DFT results

HSE06 predicts that orthorhombic SiSe2 has a theoretical band gap of 3.3 eV. Experiment gives SiSe2 (phase not stated) a band gap of 2.4 eV.

DD-RSH-CAM with spin-orbit coupling predicts that Na2CdSnS4 (C2) (on the r2SCAN+rVV10 structure) has a theoretical band gap of 3.9 eV.

r²SCANh gives KSi2P3 (C2/c) a theoretical band gap of 1.7 eV.

r²SCAN+D3 gives NaFeO2 (Pna21) a theoretical band gap of 2.6 eV.

DD-r²SCANH gives Ag5CsTe3 (P4_2/mnm) (on the r2SCAN+rVV10 structure) (remark: without spin–orbit coupling, which may invert its bands) a theoretical band gap of 0.6 eV.

HSE06+D3 predicts that monoclinic As2Te3 has a theoretical band gap of 0.5 eV. Measurements on it find a band gap of 1.0 eV (monoclinic, 0 K).

HSEsol gives Tl2CeP2S7 (P21/c) a theoretical band gap of 3.1 eV.

r²SCAN+U, with Pr³⁺ and U = 5 eV gives PrAs (Fm-3m) (on the r2SCAN+rVV10 structure) a theoretical band gap of 0.0 eV.

mBJ predicts that RbPSe6 (Pca21) (on the r2SCAN+rVV10 structure) has a theoretical band gap of 2.3 eV.

vdW-DF3-opt2 gives BiO4I (Pca2_1) a theoretical band gap of 2.2 eV. In the lab, it shows an optical gap of 3.27 eV (indirect, hydrothermal photocatalyst powder, UV-vis diffuse reflectance Tauc).

AM05 gives AlSb (F-43m) a theoretical band gap of 1.2 eV. In the lab, it shows a band gap of 1.58 eV (zincblende, 300 K).

PBE gives β-RuP4 (P-1) a theoretical band gap of 1.1 eV. Experiment gives it a band gap of 0.64 eV (h, triclinic, powder, 400 to 550 K, thermal gap, twice the resistivity activation energy, resistivity vs temperature).

vdW-DF2 gives Bi4GeTe7 (P-3m1) a theoretical band gap of 0.5 eV. In the lab, it shows a band gap of 0.22 eV (0 K, intrinsic conductivity against temperature).

PBE0 predicts that Tl2Te3 (Cc) (on the r2SCAN+rVV10 structure) has a theoretical band gap of 1.3 eV. Experimentally, Tl2Te3 (C2/c) has a band gap of 0.7 eV.

CAM-B3LYP predicts that CsCl-type CsAu (Pm-3m) (on the r2SCAN structure) has a theoretical band gap of 3.4 eV. Experimentally, it has an optical gap of 2.6 eV (CsCl type, 298 K).

PBE0 gives AuTeI (P2_1/c) (on the r2SCAN+rVV10 structure) a theoretical band gap of 2.0 eV. Experimentally, it has an optical gap of 0.9 eV (approximate value, spectral reflectance).